Calculated properties

According to PET-OMAD-S (machine-learned potential), tetragonal BaSr₃Cl₄Br₄ (I4mm, tetragonal) has a volume of 31.0 Å³ per atom.
At the DFT (LDA) level, tetragonal Ir₄PdPt₃ (I4/mmm, tetragonal) (on the lattice of Co4PdPt3) shows a density of states within about 0.2 eV of the Fermi level of 1.187 states/eV per atom.
At the GAM level, tetragonal RuAl₂ (I4/mmm, tetragonal) (-2.25% uniaxial strain along [110]) shows a lowest optical phonon at the zone centre (negative if imaginary) of 281.5 cm⁻¹.
According to DFT-HSE06, monoclinic Li₂HgSiSSe₃ (Cm, monoclinic) has a volume of 23.1 Å³ per atom.
At the DFT-r2SCAN level, tetragonal Mg₂SiGeP₄ (I4̄, tetragonal) shows a lowest optical phonon at the zone centre (negative if imaginary) of 124.0 cm⁻¹.
At the DFT-r2SCAN level, Ce2N2Se (P-3m1) shows a volume of 18.7 Å³ per atom.
At the r2SCAN+D3(BJ) level, Y2In2Se5S (Cm) shows a volume of 28.1 Å³ per atom.
According to PET-OMat-S (machine-learned potential), orthorhombic HfNb₂WP₄ (Pmm2, orthorhombic) (remark: without LO-TO splitting) has a highest zone-center phonon of 397 cm⁻¹.
According to LAK, trigonal BaFeRuO₆ (P312, trigonal) has a formation energy of -1.76 eV per atom.
At the DFT-HSE06 level, tetragonal Fe₂CuAl₃ (P4/mmm, tetragonal) (+1.5% uniaxial strain along [110]) (remark: doubtful: a missing or small moment may come from starting with too little spin, or none) shows a largest spin moment on one atom of 0.002 μB.
According to PET-OMat-S (machine-learned potential), CsCaP (P4/nmm) has an elastic constant C44 of 7.03 GPa, a Poisson's ratio (Hill average) of 0.270, a longitudinal speed of sound in a polycrystal of 3.378 km/s, a transverse speed of sound in a polycrystal of 1.896 km/s and an elastic Debye temperature of 191.2 K.
At the PET-OMat-S (machine-learned potential) level, monoclinic PbCdSn₂Te₄ (P2/m, monoclinic) shows a shear modulus (Hill average) of 17.53 GPa, a Young's modulus (Hill average) of 45.95 GPa, a Poisson's ratio (Hill average) of 0.311, a longitudinal speed of sound in a polycrystal of 3.064 km/s, a transverse speed of sound in a polycrystal of 1.604 km/s and an elastic Debye temperature of 167.3 K.
According to DFT-PBEsol, orthorhombic TaVPt₆ (Cmmm, orthorhombic) (+1.6% biaxial strain in the (001) plane) has a lowest optical phonon at the zone centre (negative if imaginary) of 52.61 cm⁻¹.
At the MACE-MPA-0 (machine-learned potential) level, CaLaRu2Sn2 (P4mm) (+1.5% biaxial strain in the (001) plane) shows an energy relative to the unstrained cell of 4.361 meV/atom and a mean in-plane stress, positive in tension of 1.855 GPa.
At the DFT-r2SCAN level, trigonal Sb₄Se₄BrCl₃ (P3m1, trigonal) (remark: doubtful: it includes the strain energy of another functional's geometry) shows an energy of mixing from SbSeCl and SbSeBr in the P3m1 structure of 0.203 meV/atom.
At the DFT-HSE06 level, monoclinic Au₂Al₂STeSe₂ (C2, monoclinic) shows an electron effective mass of 0.23 electron masses.
According to Stillinger-Weber (force field), monoclinic Hg₃Zn₃Se₄Te₂ (Cm, monoclinic) (at 2 GPa) has a lowest optical phonon at the zone centre (negative if imaginary) of 49.09 cm⁻¹.
At the DFT-PBEsol level, Be3Zn5S5Se3 (P3m1) shows a volume of 18.5 Å³ per atom.
According to r2SCAN+SOC, orthorhombic dimolybdenum nitride (Pmmn, orthorhombic) has a volume of 12.0 Å³ per atom. When Mo2N (I41/amd) is measured, the volume is 11.76 Å³/atom (diffraction).
At the GW (G0W0@PBEsol) level, SnGe3S4 (Pm) (on the lattice of SnGe3Se4) shows a calculated band gap of 1.84 eV. Experiment gives Ge0.75Sn0.25S (Pnma) a band gap of 1.4 eV (nanostructure, diffuse reflectance).
At the DFT-r2SCAN level, rhombohedral BeCdHg₃S₅ (R3m, rhombohedral) shows a formation energy of -0.45 eV per atom.
According to optB88-vdW, FeIn3 (P42/mnm) has a calculated band gap of 0.26 eV.
At the DFT-PBEsol level, trigonal WTiSi₃C₅ (P3m1, trigonal) (-0.8% uniaxial strain along [11-20]) shows a lowest optical phonon at the zone centre (negative if imaginary) of 66.93 cm⁻¹.
At the MACE-MPA-0 (machine-learned potential) level, tetragonal Sc₂HfInC (P4/mmm, tetragonal) (+1% uniaxial strain along [110]) (remark: without LO-TO splitting) shows a highest zone-center phonon of 374 cm⁻¹.